We ran BEEF-vdW on the titanium sulfide TiS3 [P2_1/m] and found that its calculated widest gap near the Fermi level is 0.326 eV and its calculated gap between filled and empty levels is 0.326 eV. Measurements on TiS3 (P21/m) find a band gap of 1.3 eV.
We ran r2SCAN50 on selenium replacing nitrogen (Se_N) in yttrium tungsten nitride YWN3 [R3c] (sublattice concentration 1/24) (remark: doubtful) and found that its calculated widest gap near the Fermi level is 3.586 eV.
When the silver aluminum oxide AgAlO2 [P6_3/mmc] is calculated with DFT-LDA, the calculated widest gap near the Fermi level is 1.508 eV and the calculated gap between filled and empty levels is 1.508 eV. As measured, AgAlO2 (β, cristobalite type) has a band gap of 2.83 eV.
We ran DD-RSH-CAM on oxygen replacing carbon (O_C) in wurtzite SiC (sublattice concentration 1/18) and found that its calculated widest gap near the Fermi level is 1.305 eV and its calculated gap between filled and empty levels is 1.148 eV. In the lab, undoped SiC (2H, P63mc) shows a band gap of 3.3 eV.
When rhombohedral Al4C3 is calculated with DFT-LDA, the calculated widest gap near the Fermi level is 1.337 eV and the calculated gap between filled and empty levels is 1.337 eV. Measurements on it find a band gap of 3.0 eV (approximate value).
When antimony replacing sulfur (Sb_S) (site 2 of 2) in scandium indium sulfide Sc3InS6 [R3] (sublattice concentration 1/24) is calculated with TASK, the calculated widest gap near the Fermi level is 1.092 eV and the calculated gap between filled and empty levels is 1.092 eV.
When iron replacing platinum (Fe_Pt) in potassium platinum hydride K3PtH5 [P4/mbm] (sublattice concentration 1/4) is calculated with SCAN, the calculated widest gap near the Fermi level is 1.740 eV and the calculated gap between filled and empty levels is 1.740 eV.
When V substituting for Ta in K4Ta3NbO12 [Im-3m] (1 in 6) is calculated with HSE06 hybrid DFT, the calculated widest gap near the Fermi level is 3.486 eV and the calculated gap between filled and empty levels is 3.486 eV.
When iridium replacing tungsten (Ir_W) in scheelite WSrO4 (sublattice concentration 1/4) is calculated with HSE06 hybrid DFT (remark: doubtful), the calculated widest gap near the Fermi level is 1.770 eV.
When stannite SnCdCu2Te4 is calculated with EV93, the calculated widest gap near the Fermi level is 0.595 eV and the calculated gap between filled and empty levels is 0.199 eV.
We ran HSE06 hybrid DFT on Au substituting for Ta in M-type GdTaO4 [C2/c] (1 in 4) (remark: doubtful) and found that its calculated widest gap near the Fermi level is 2.897 eV.
We ran HSE06 hybrid DFT on ordered In0.25Ga0.75N [R3m] and found that its calculated widest gap near the Fermi level is 1.778 eV and its calculated gap between filled and empty levels is 1.778 eV. In the lab, In0.25Ga0.75N (alloy, wurtzite, P63mc) shows a band gap of 2.71 eV (film, spectroscopic ellipsometry).
We ran DFT (PBEsol) on the gadolinium copper oxide GdCuO2 [P6_3/mmc] and found that its calculated widest gap near the Fermi level is 2.078 eV and its calculated gap between filled and empty levels is 2.078 eV.
We ran HSE06 hybrid DFT on a neutral native zirconium interstitial (Zr_i) in VZrSi2O7 [C2] (calculated in a cell of 33 atoms) (remark: doubtful) and found that its calculated widest gap near the Fermi level is 1.348 eV, its calculated gap between filled and empty levels is 1.348 eV, its net spin moment of the cell is 7 μB and its largest spin moment on one atom is 2.662 μB.
We ran r2SCAN meta-GGA on titanium replacing strontium (Ti_Sr) in strontium tin oxide Sr2SnO4 [Cmce] (sublattice concentration 1/8) and found that its calculated widest gap near the Fermi level is 2.172 eV and its calculated gap between filled and empty levels is 2.172 eV. In the lab, undoped Sr2SnO4 (Cmce) shows an optical gap of 4.6 eV (roughly, at an unstated temperature, by optical absorption).
When a neutral vacant hafnium site (Va_Hf) (site 2 of 4) in ordered Hf0.8Zr0.2S1.8Se0.2 [P3m1] (calculated in a cell of 60 atoms) is calculated with rVV10 (remark: doubtful: the cell, or its vacuum, may be too small for this result), the calculated widest gap near the Fermi level is 0.691 eV and the calculated gap between filled and empty levels is 0.691 eV.